crystal; space group; case; theory; remark; result; experiment
tetragonal Cu₂ZnPbSe₄; I4̄; -; DFT (PBEsol); without LO-TO splitting; highest-frequency Γ mode without LO–TO splitting 207 1/cm; -
rhombohedral Ba₃Sb₂O₈; R3̄m; +1.2% equibiaxial strain in (0001); HSE06 hybrid DFT; without LO-TO splitting; highest-frequency Γ mode without LO–TO splitting 793 1/cm; -
monoclinic Cu₂GeO₃; Cc; -; HSE06 hybrid DFT; -; theoretical E_gap 1.55 eV; -
trigonal Cd₃SSe₂; P3m1; -; DFT (PBEsol); -; lowest ω_opt(Γ) (< 0 if imaginary) 21.98 1/cm; -
orthorhombic HgCdZn₂Se₄; Pmm2; -; DFT (PBEsol); -; E_form -0.51 eV/atom; -
monoclinic Rb₂KTlI₄; P2/m; under uniaxial strain of +2.4% in the [100] direction; PET-MAD-S 1.6 (machine-learned potential); -; "E_strained − E_unstrained 0.932 meV atom⁻¹; uniaxial tensile stress (negative in compression) 0.270 GPa"; -
orthorhombic SiSe₂ (silicon diselenide); Ibam; under 6 GPa pressure; r2SCAN+D3(BJ); -; cell volume per atom 22.4 Å³/atom; SiSe2 (Ibam) at ambient pressure: volume 28.28 Å³/atom (diffraction)
tetragonal Mg₂BeHgTe₄; P4̄2m; -; HSE06 hybrid DFT; doubtful; electron band mass 0.15 m_0; -
rhombohedral Ca₂Y₄SO₇; R3m; -; r2SCAN-L; doubtful; hole effective mass (harmonic mean over directions) 1.589 m_0; -
trigonal PbTiTeO₆; P312; -; DFT (PBEsol); -; E_form -1.82 eV/atom; -
tetragonal CuO (copper(II) oxide); P4₂/mmc; -; HSE06 hybrid DFT; -; cell volume per atom 10.9 Å³/atom; CuO (C2/c): volume 10.13 Å³/atom (diffraction)
NiSn; P63/mmc; -; PET-MAD-S 1.6 (machine-learned potential); -; cell volume per atom 17.0 Å³/atom; volume 18.18 Å³/atom (diffraction)
ScAlN2; R3m; +2% uniaxial strain along [0001]; DFT-LDA; -; theoretical E_gap 2.94 eV; -
Ga3AlN4; Amm2; -1.5% uniaxial strain along [001]; DFT (PBEsol); -; cell volume per atom 11.1 Å³/atom; -
orthorhombic SrSnSSe; Pmm2; -; SCAN; -; cell volume per atom 28.3 Å³/atom; -
Sb4Al4NAs7; R3m; -; DFT (PBEsol); -; E_form 0.01 eV/atom; -
CaCuTeF; P4/nmm; +1.5% biaxial strain in the (001) plane; r2SCANh; -; cell volume per atom 19.1 Å³/atom; -
rock-salt ScP; Fm-3m; -; r2SCAN+D3(BJ)-ATM; -; cell volume per atom 18.6 Å³/atom; volume 18.74 Å³/atom (diffraction)
cubic Fr₂RbBiH₆; Fm3̄m; -; HSE06 hybrid DFT; -; E_form 0.06 eV/atom; -
SnZrF6; Fm-3m; -; HSE06 hybrid DFT; -; cell volume per atom 21.7 Å³/atom; SnZrF6 (P2/c): volume 13.83 Å³/atom (295 K, diffraction)
tetragonal Ba₃PtO₄; I4/mmm; -; GAM; -; cell volume per atom 19.3 Å³/atom; -
tetragonal AgVGe; P4/nmm; -; DFT (PBEsol); -; lowest ω_opt(Γ) (< 0 if imaginary) 74.21 1/cm; -
In3AlAs2Bi2; P3m1; -; DFT (PBEsol); -; incompressibility 45 GPa; -
tetragonal Ta₂Pt; I4/mcm; -; HSE06 hybrid DFT; -; theoretical E_gap 0.00 eV; -
trigonal B₄N₂PAs; P3m1; sheared by +1.5% between the [112̄0] and [0001] axes; HSE06 hybrid DFT; without LO-TO splitting; highest-frequency Γ mode without LO–TO splitting 1064 1/cm; -
monoclinic Ge₅Se₆; C2/m; -; HSE06 hybrid DFT; -; cell volume per atom 22.8 Å³/atom; -
trigonal BaNiZnF₆; P312; -; DFT (PBEsol); -; "VRH shear modulus G 22.19 GPa; E_VRH 60.10 GPa; elastic constant C11 101.4 GPa; elastic constant C12 59.51 GPa; elastic constant C13 53.46 GPa; elastic constant C33 85.81 GPa"; -
tetragonal MgBeGe₂As₄; I4̄; -; rVV10; -; E_form -0.17 eV/atom; -
cubic Nb₄Rh₄Bi₃Sb; P4̄3m; -; PET-OMat-S (machine-learned potential); -; "VRH shear modulus G 29.43 GPa; E_VRH 81.77 GPa; highest Γ-point phonon frequency of the simulation cell 205.7 1/cm; NbRhSb–NbRhBi mixing energy (F4̄3m endmembers as reference) -1.618 meV atom⁻¹; Poisson's ratio (Voigt–Reuss–Hill average) 0.389; longitudinal sound velocity v_l (polycrystalline) 4.026 km s⁻¹"; -
tetragonal In₂GaP₃; I4̄m2; -; DD-r2SCANH; -; theoretical min. direct gap 1.630 eV; -
Rb2BiSbO4; C2; -; PBEsol+D3(BJ); -; hole effective mass (harmonic mean over directions) 2.221 m_0; -
Ba3NAs; P63/mmc; -; HSE06 hybrid DFT; -; theoretical E_gap 1.53 eV; -